Calculated properties

r²SCAN+rVV10 predicts that TiZrBa2O6 in Fm-3m has a volume of 13.6 Å³/atom.

r²SCAN+rVV10 predicts that cubic double perovskite TaYBa2O6 has an energy of formation of -3.54 eV/atom.

HSE gives Rb2Br3ClF2 in I4mm a computed band gap of 3.11 eV.

GGA-PBE gives CdCN2 in R-3m (compare: mixture) a volume in PBE of 13.68 Å³ per atom and a formation energy in PBE of 0.113 eV per atom. Experimentally, it has a volume of 13.10 Å³/atom (diffraction).

GGA-PBEsol gives Pt3Ti4 in P4/mmm an energy of formation of -0.62 eV/atom.

r²SCAN predicts that α-P3N5 in C2/c has a lattice thermal conductivity in its best direction at 300 K by the Boltzmann equation in r2SCAN of 12.53 W/(m K), a free path beyond which half of the heat is carried at 300 K by the Boltzmann equation in r2SCAN of 8.6 nm, a mean lattice thermal conductivity with one isotope of each element at 300 K by the Boltzmann equation in r2SCAN of 8.93 W/(m K) and a share of the heat-carrying phonons' scattering that is by four-phonon collisions at 300 K by the Boltzmann equation in r2SCAN of 25 %.

r²SCAN predicts that Rh2NbB2 in P4/mbm has an energy of formation of -0.12 eV/atom.

r²SCAN predicts that BaTiO3 in I4cm has an electronic permittivity of 5.37, a lowest optical vibration at Γ of 100 cm⁻¹, a highest vibration at Γ, with the longitudinal shift of 759 cm⁻¹ and a mean frequency of the polar vibrations of 131 cm⁻¹. In experiments on BaTiO3 (P4mm), the electronic permittivity is 5.76 (square of refractive index).

r²SCAN predicts that W2VKO9 in Cmm2 has an energy of formation of -2.39 eV/atom.

r²SCAN+rVV10 gives Cu2SiSe3 in Cc a density of 5.32 g/cm³, an energy above competing phases of 17 meV/atom and a cohesive energy of 3.87 eV/atom. Measurements on Cu2SiSe3 (Cc) find a density of 5.15 g/cm³ (β, monoclinic).

r²SCAN predicts that TaAl2LiN4 in I-4 has a volume of 11.4 Å³/atom.

vdW-DF3-opt2 predicts that ilmenite-type SnMgO3 in R-3 has a net moment of 0.00 μB/atom.

r²SCAN+D4 predicts that CdAlCl4 in P-1 has a volume of 27.5 Å³/atom.

DD-r²SCANH with spin-orbit coupling predicts that Ga3SbSe2Br2 in Imm2 has an excess of the least direct gap over the band gap by DD-r2SCANH of 0.00 eV.

r²SCAN+rVV10 gives RhSc2Br2 in P-3m1 a width of the hyperbolic range of photon energy of 0.00 eV, a chroma C* of 4, a lightness L* of 63, a redness a* of -3, a yellowness b* of 2 and a least plasma energy over polarisations of 0.91 eV.

r²SCAN+rVV10 predicts that Hg2Sr3 in P4/mbm has a spin polarisation of the current, negative for the minority spin of 0.0 %, a root-mean-square Fermi velocity of 3.81 10⁵ m/s, a lowest plasma frequency of any direction of 2.63 eV, a resistivity times mean free path of 23.9 10⁻¹⁶ Ω m², a resistivity times mean free path, along the best axis of 18.1 10⁻¹⁶ Ω m² and a resistivity times mean free path, along the worst axis of 28.5 10⁻¹⁶ Ω m².

r²SCAN gives Au2Tl2SiS4 in Ibam a net moment of 0.00 μB/atom.

r²SCAN+rVV10 gives LiBaCO3F in P-6 an energy of formation of -2.65 eV/atom.

a calculation of effective masses (r²SCAN on HSE06+D3's structure, without spin-orbit coupling) predicts that HfNI in Pmmn (remark: or more) has an electron mass in the heaviest direction of 50 mₑ.

HSE gives CaSnB2O6 in R-3 a net moment of 0.00 μB/atom.

PBEsol, for the best-conducting or the mean polarisation gives Zn2Au2Sb in I4/mmm (wavelength: 633, thickness: 10) an energy of the lowest plasmon for the best-conducting or the mean polarisation of 12.02 eV.

r²SCAN gives GaInMg2 in P4/mmm a computed band gap of 0.00 eV.

r²SCAN+rVV10 gives Cs2S2O5 in P21/m a computed band gap of 3.71 eV.

r²SCAN predicts that ZnBaO2 in P3_121 has a hole mass in the heaviest direction of 4.42 mₑ, a holes' distance to the next band at their edge of 0.08 eV, an electrons' least distance to the next band, among the states near their edge of 1.45 eV and a holes' least distance to the next band, among the states near their edge of 0.00 eV.